1. cubic perovskite PbSnO3 in Pm-3m: GW (G₀W₀@PBEsol) theoretical VBM–CBM gap 2.14 eV; vs expt.: PbSnO3 (Fd-3m): band gap = 2.8 eV (powder, UV-vis diffuse reflectance)
2. InBSb2 in P-4m2, #115, -1% (001) biaxial strain: DFT-r2SCAN density of states N(E) averaged over approximately EF ± 0.2 eV 0.080 states/eV per atom, ΔE vs. the undeformed cell 1.703 meV per atom, average in-plane stress (σxx + σyy)/2 (tensile > 0) -1.009 GPa
3. AgWO3 in Pm-3m, #221: DFT-PBEsol cell volume per atom 11.8 Å³/atom
4. In5N2As3 in C2, #5, -0.5% (001) biaxial strain: DFT-PBEsol a 12.31 Å, lattice constant b 5.617 Å, lattice constant c 8.792 Å, mass density 6.224 g/cm^3, mean nearest-neighbor separation 2.313 Å, distance from arsenic to the closest atom in its first coordination shell 2.603 Å